First-principles data

Al2TiO5 (Cmc2_1, no. 36) by PET-MAD-S 1.6 (machine-learned potential) => cell volume per atom 10.2 A^3/atom
α-MgSO4, -1.5% biaxial strain in the (001) plane by PBEsol => cell volume per atom 10.8 A^3/atom; vs experiment: unstrained MgSO4 (Cmcm): volume = 11.03 Å³/atom (300 K, diffraction)
InAlSe3 (R-3c) by PET-OMat-S+D3(BJ) (machine-learned potential) => cell volume per atom 22.6 A^3/atom
HfNb2CN2 (P3m1, no. 156), +2% biaxial strain in the (11-20) plane by PBEsol => cell volume per atom 11.3 A^3/atom
Si4GeSn3 (R3m), +0.8% biaxial strain in the (0001) plane by GFN1-xTB (tight binding) => cell volume per atom 26.3 A^3/atom
BiSbTe3 (R3m, no. 160), -1.5% biaxial strain in the (0001) plane by PBE+D3(BJ) => cell volume per atom 32.1 A^3/atom
ordered Zr0.5Ti0.5N (P-6m2, no. 187), +0.75% biaxial strain in the (0001) plane by SCAN => cell volume per atom 10.9 A^3/atom
CoAl5 (P2/m, no. 10), +1% biaxial strain in the (001) plane by PET-OMat-S (machine-learned potential) => cell volume per atom 14.8 A^3/atom
Bi (Im-3m) by SCAN => cell volume per atom 30.3 A^3/atom; vs experiment: Bi (R-3m): volume = 34.99 Å³/atom (4 K, diffraction)
ordered CdS0.5Te0.5 (P-4m2, no. 115) by PW91 => cell volume per atom 30.3 A^3/atom
Mg2In2O5 (P63/mmc) by PBE => cell volume per atom 13.4 A^3/atom
VSiC2 (P6_3mc, no. 186), -0.75% uniaxial strain along [1-100] by MACE-MPA-0 (machine-learned potential) => cell volume per atom 11.1 A^3/atom
Sr2Cl2BrI (R3m, no. 160), +3.6% biaxial strain in the (0001) plane by PBEsol => cell volume per atom 33.9 A^3/atom
WMoS3Se (P3m1, no. 156), -0.5% biaxial strain in the (0001) plane by PBE+D3(BJ) => cell volume per atom 17.8 A^3/atom
D019 Fe3Ge (P6_3/mmc, no. 194) by MACE-MPA-0 (machine-learned potential) => cell volume per atom 12.1 A^3/atom; vs experiment: volume = 12.21 Å³/atom (diffraction)
ordered Cd0.5Hg0.5Br2 (P-4m2, no. 115) by PBE+D3 => cell volume per atom 33.7 A^3/atom